Simulation summary

Calculations on Ba$_2$Sr$_3$Nb$_{10}$O$_{30}$ in P1, No. 1 with r2SCAN meta-GGA yield a calculated band gap of 2.67 eV. Measurements on Ba0.4Sr0.6Nb2O6 (tetragonal tungsten bronze, P4bm) find a band gap of 3.35 eV (ceramic, UV-visible absorption).
Calculations on C2H6FeO6 in P21/c with HSE06 hybrid DFT yield a calculated band gap of 3.60 eV.
With r2SCAN+rVV10, we obtain for Co2NbSe3 in P21/m a calculated band gap of 0.00 eV.
Calculations on Ba$_4$Cu$_6$F$_{19}$ in I23, No. 197 with HSE06 hybrid DFT yield a calculated band gap of 0.00 eV.